Computed values

Compound  Space group  observed  Method  Average volume per atom [A^3/atom]
AgAuCl4  C2/c  volume 24.88 Å³/atom (diffraction)  HSE06+D3  25.6